DFT results

Li2PbGeS4 (I-42m)
functional: PBE+D3
volume per atom: 20.2 Å3/atom

Na2SiO3 (Cmc21)
functional: optB86b-vdW
volume per atom: 13.0 Å3/atom
measured: volume = 12.58 Å³/atom (diffraction)

BaGd₂O₅Zn (Pnma)
functional: HSE06+D3
site-resolved spin magnetic moment of Gd: 6.87 Bohr magnetons

cubic BH₄Rb (F4̄3m)
functional: BEEF-vdW
isotropic shear modulus: 7.21 GPa
Young's modulus of a randomly oriented polycrystal: 18.1 GPa
isotropic Poisson's ratio: 0.254
elastic stiffness constant C11: 27.8 GPa
elastic stiffness constant C12: 4.5 GPa
elastic stiffness constant C13: 4.5 GPa

inverse spinel Fe₂NiO₄ (Imma)
functional: PBE0
volume per atom: 10.3 Å3/atom

KLuO₈W₂ (C2/c)
functional: SCAN
volume per atom: 12.7 Å3/atom
measured: volume = 12.85 Å³/atom (293 K, diffraction)

chalcopyrite CuSe₂Tl
functional: rev-vdW-DF2
enthalpy of formation: -0.19 eV/atom
measured: formation enthalpy = -98 kJ/mol (at 298 K, by electromotive force measurements)

wurtzite BeO (P6₃mc)
functional: r2SCAN+rVV10
ε_s: 6.9
measured: static permittivity = 6.8 (ceramic, at 1 MHz)

In₂MgS₄ (Imma)
functional: PBE+D3
bulk modulus K: 72 GPa

Ag₂Cs₂S₄Ti (P4₂/mcm), r2SCAN+rVV10 optimized structure
functional: G0W0 from HSE06
calculated lowest direct bandgap: 3.51 eV

tetragonal BaC₂ (I4/mmm)
functional: SCAN
calculated lowest direct bandgap: 2.61 eV

YCrO4 (I41/amd)
functional: BLYP
bulk modulus K: 118 GPa
measured: bulk modulus = 136 GPa (zircon, powder, 300 K, high-pressure XRD)

RbAuCl4 (C2/c), on the r2SCAN+rVV10 structure
functional: CAM-B3LYP
calculated lowest direct bandgap: 6.19 eV

AlHO₂ (Pmn2₁)
functional: B3LYP
enthalpy of formation: -2.48 eV/atom
measured: AlHO2 (boehmite, Cmcm): formation enthalpy = -1000 kJ/mol, or -2.591 eV/atom (298 K)

cubic perovskite CsCaCl3 (Pm-3m)
functional: rVV10
a-axis lattice constant: 5.381 Å
measured: a = 5.399 Å (cubic perovskite, 260 K, neutron powder diffraction)

Ti4O7 (P-1)
functional: vdW-DF2
net magnetic moment μ: 0.09 μB per atom